Calculated properties

SnMoSe₃Te (P3m1); PBE+D3(BJ); V/N: 23.5 Å^3/atom
LiMnVF₆ (P4₂nm); PET-OMat-S (machine-learned potential); V/N: 12.3 Å^3/atom; vs experiment: volume = 11.72 Å³/atom (293 K, diffraction)